Simulation summary

ordered Cd0.75Zn0.25Te0.5Se0.5 (space group Pm, no. 6); DFT (PBEsol); calculated band gap 0.38 eV
ordered Hf0.5Ti0.5VN2 (space group P2/m, no. 10); DFT (PBE); calculated band gap 0.00 eV
zinc-blende InP; HSE06@PBE; calculated band gap 1.07 eV; vs experimental value: band gap 1.35 eV (cubic (-43m))
wurtzite GaN; DFT-LDA; calculated band gap 2.20 eV; vs experimental value: band gap 3.34 eV